## (107)-oriented MnFeCo2Al3 surface (space group I4mm)
DFT (r2SCAN) results
surface energy: 2.16 J/m²

## Sc2CrFeC4 (space group P-6m2), double counting: fixed, bands: r2scan, kelvin: 600
r²SCAN+DMFT at 600 K with a fixed double counting results
proportion of states on the magnetic ions at the poorer edge of the DMFT band gap, defined as 0 if the gap is absent or set by a broad band: 0.00 %

## Cu2Zn3S4 (space group P3m1), nonmagnetic calculation
r²SCAN+rVV10 results
theoretical density: 4.68 g/cm^3
cohesive energy Ec: 3.54 eV/atom
DOS(EF): 0.028 per eV per atom

## RhVS4 (space group C2/m)
r²SCAN+rVV10 results
net magnetization: 0.00 μB/atom

## TiV2Si (space group P42/mmc)
DFT (PBEsol) results
rigidity modulus: 59.4 GPa
Young modulus: 161 GPa

## ScGaTiO5 (space group P21/c)
r²SCAN+U results
V/N: 11.0 A^3/atom

## Sc4Ge4NO2F27 (space group P1)
r²SCAN+rVV10 results
theoretical direct band gap: 1.58 eV

## HgBe3O4 (space group Cm)
r²SCAN+rVV10 results
heat of formation: -2.33 eV/atom

## AgZnInSe3 (space group Cm)
r²SCAN+rVV10 results
theoretical density: 5.64 g/cm^3
energy relative to the most stable decomposition products: 18 meV per atom
cohesive energy Ec: 3.19 eV/atom

## layered hexagonal AlN (space group P63/mmc)
DFT (r2SCAN) results
theoretical density: 3.50 g/cm^3
energy relative to the most stable decomposition products: 113 meV per atom
cohesive energy Ec: 5.71 eV/atom
lab value: AlN (hexagonal, P63mc): cohesive energy = 5.8 eV per atom (atomization energy from thermochemical data at 298 K); AlN (phase not stated): density = 3.26 g/cm³ (298 K, hexagonal)

## MgCr2C (space group P-3m1)
DFT (r2SCAN) results
net magnetization: 0.00 μB/atom

## MnS2 (space group P42/nmc)
r²SCAN+rVV10 results
theoretical band-gap energy: 0.00 eV
lab value: MnS2 (Pa-3): band gap = 2.0 eV (approximate value quoted from Zhou et al.)

## Fe3VS4 (space group P63mc)
r²SCAN+rVV10 results
maximum magnetic moment on an individual atom: 3.20 μ_B
μ_0M_s: 0.00 T
E(lowest non-FM order) − E(FM): -226 meV per magnetic atom

## MnScTiO5 (space group P21/c)
r²SCAN+U results
theoretical density: 4.34 g/cm^3
energy relative to the most stable decomposition products: 10 meV per atom

## Ru15O32 (space group Fmmm)
DFT (r2SCAN) results
theoretical density: 6.67 g/cm^3
energy relative to the most stable decomposition products: 8 meV per atom
cohesive energy Ec: 5.08 eV/atom
DOS(EF): 0.34 per eV per atom

## BiScTe3 (space group P2/c)
r²SCAN+rVV10 results
theoretical density: 6.44 g/cm^3
cohesive energy Ec: 3.68 eV/atom

## ReB2-type WB2 (space group P63/mmc)
DFT (r2SCAN) results
rigidity modulus: 274.9 GPa
Young modulus: 643 GPa

## LuGa3O6 (space group Pca21)
DFT (r2SCAN) results
net magnetization: 0.00 μB/atom

## BeB9O13(OH)3 (space group P1)
hybrid DFT (HSE06) results
theoretical direct band gap: 9.47 eV

## Sr2Mg3O5 (space group P-1)
DFT (r2SCAN) results
theoretical density: 4.26 g/cm^3
energy relative to the most stable decomposition products: 120 meV per atom
cohesive energy Ec: 5.15 eV/atom

## FeAl2 (space group Fddd), nonmagnetic calculation
DFT (r2SCAN) results
theoretical density: 4.85 g/cm^3
cohesive energy Ec: 4.13 eV/atom

## VPd6Ga (space group P4/mmm)
DFT (r2SCAN) results
incompressibility: 181 GPa

## YIn4N5 (space group Cmc21)
DFT (r2SCAN) results
V/N: 16.1 A^3/atom

## IrP2O5 (space group C2/m)
PET-MAD, harmonic, on a structure that the potential relaxed and DFT didn't results
lowest Γ-point optical phonon frequency from a machine-learned potential (negative if imaginary): -68 cm⁻¹
highest zone-centre mode wavenumber from an ML force field neglecting LO/TO splitting: 1138 cm⁻¹
minimum phonon frequency over cell-doubling q-points with a machine-learned interatomic potential (negative values denote imaginary frequencies): -63 cm⁻¹
MLIP minimum phonon frequency ω_min (negative if imaginary, otherwise 0): -68 cm⁻¹
maximum phonon frequency (machine-learning potential): 1162 cm⁻¹